DFT results

## zirconia (ZrO2) in Pca2_1, #29, (010) in-plane biaxial strain of -1%
GGA-PBEsol results
total (electronic + ionic) dielectric constant: 25
experiment: ZrO2 (phase not stated): static permittivity = 25 (gate dielectric)

## AlGa3P2AsSb in Pmm2, #25
HISS results
polycrystalline longitudinal elastic wave velocity v_l: 5.745 km s⁻¹
S-wave velocity of the polycrystalline material: 3.375 km s⁻¹
θ_D from the mean sound velocity: 394.1 K

## TaSe2 in R-3m, -0.75% uniaxial strain along [11-20]
HSE06+D3(BJ) results
theoretical bandgap energy: 0.0 eV
experiment: unstrained TaSe2 (P63/mmc): band gap = 0 eV (a metal, no gap)

## SnGe5S2Te4 in Cm, +2% uniaxial strain along [100]
PET-MAD-S 1.6 (machine-learned potential) results
total energy per atom referenced to zero strain: 1.468 meV/atom
uniaxial stress (+ tensile, − compressive): 0.679 GPa